Computed values

titanium vanadium silicide (TiV₄Si₃) in I4/mcm / rev-vdW-DF2 / formation energy per atom: -0.5 eV atom⁻¹
lead gallium oxide (PbGa₂O₄) in Cc, -1.5% biaxial strain in the (001) plane / GGA-PBE / cell volume per atom: 16 Å3/atom; vs measured: unstrained PbGa2O4 (P1): volume 15.07 Å³/atom (diffraction)